DFT results

- Hf3TaAl2C2 in P3m1: PET-OMAD-S (machine-learned potential) atomic volume 15.7 Å^3/atom
- Co2PdSiO4 in #42, ε_biax = +1.5% in the (001) plane: GGA-PBEsol atomic volume 11.4 Å^3/atom
- SiNH6F in R3m, at 0.5 GPa: MACE-MPA-0+D3(BJ) (machine-learned potential) atomic volume 10.0 Å^3/atom
- Ni2AgCu5 in #12, ε_biax = +1% in the (010) plane: r²SCAN (remark: doubtful) atomic volume 12.1 Å^3/atom
- MoAu3Ni in C2/c: PET-OMat-S (machine-learned potential) atomic volume 16.1 Å^3/atom
- Ag9Cu in #12, under uniaxial strain of +1% in the [001] direction: PET-OMat-S (machine-learned potential) atomic volume 17.3 Å^3/atom
- Cu2ZnGeSe4 in Pmn21, +0.8% biaxial strain in the (100) plane: vdW-DF2 atomic volume 25.3 Å^3/atom [experimental value: unstrained Cu2ZnGeSe4 (I-42m): volume 21.73 Å³/atom (diffraction)]
- LiC2S2 in #12: GGA-PBEsol atomic volume 17.9 Å^3/atom
- TiOF2 in #123: AM05 atomic volume 14.0 Å^3/atom
- C30H18 in #15: rVV10 atomic volume 10.0 Å^3/atom [experimental value: volume 10.65 Å³/atom (296 K, diffraction)]
- cubic UNi2Sn: r²SCAN atomic volume 16.6 Å^3/atom [experimental value: volume 17.05 Å³/atom (diffraction)]
- ordered Mg0.5Zn0.5S0.75Se0.25 in #160: GGA-PBEsol atomic volume 21.6 Å^3/atom